Calculated properties

r2SCAN run on tetragonal Sr₂CaCd (P4/mmm, No. 123) finished: energy of formation = -0.2 eV per atom
r2SCAN run on rhombohedral LaTh₂O₄N (R3m, No. 160) finished: density = 8.96 g/cm³, energy above competing phases = 13 meV/atom, cohesive energy = 7.49 eV/atom
r2SCAN run on filled skutterudite GdFe₄P₁₂ finished: energy of formation = -0.5 eV per atom
HSE06 run on CNCl (Pmmn) finished: calculated least direct gap = 7.36 eV
r²SCAN+rVV10 run on tetragonal KTaN₂ (P4₁2₁2, No. 92) finished: density = 5.61 g/cm³, energy above competing phases = -230 meV/atom, cohesive energy = 5.85 eV/atom
HSE06+D3 run on orthorhombic NaBiS₂ (Fdd2, No. 43) finished: calculated band gap = 1.5 eV [measured: NaBiS2 (alloy, Fm-3m): band gap 1.4 eV (nanostructure, optical absorption)]
r2SCAN run on SrPd2ZnGa (I4mm) finished: energy of formation = -0.6 eV per atom
r²SCAN+rVV10 run on RbGeBr3 (P213) finished: net moment = 0.0 μB per atom